Computed values

Formula	Symmetry	Case	Theory	Result	experiment
rock-salt TiN	Fm-3m	+0.8% uniaxial strain along [111]	GFN1-xTB (tight binding)	volume 9.2 Å³/atom	unstrained TiN (Fm-3m): volume 9.51 Å³/atom (diffraction)
CuAu-I ordered GaInAs₂	P4̄m2, no. 115	-	PBE	lattice constant a 4.212 Å; lattice constant c 6.000 Å; density 5.217 g/cm³; mean distance to the nearest neighbour 2.554 Å	-